With rev-vdW-DF2, we obtain for Nb substituting for Mo in TiMoSeTe3 (P3m1) (1 in 4) a calculated HOMO-LUMO gap of 0.000 eV.

Calculations on rhombohedral Sc$_{3}$In$_{2}$GaN$_{6}$ (R3) with GW (G0W0@PBEsol) yield a calculated electronic band gap of 2.2 eV.

Calculations on the (11-20) surface of Al3PAsSb (P3m1) (4.1 Å film) with LDA yield a calculated electronic band gap of 1.9 eV.

Calculations on monoclinic LiNbO$_{3}$ (C2/c) with PBEsol yield a mean atomic volume of 12 Å^3/atom. When LiNbO3 (R3c) is measured, the volume is 10.61 Å³/atom (293 K, diffraction).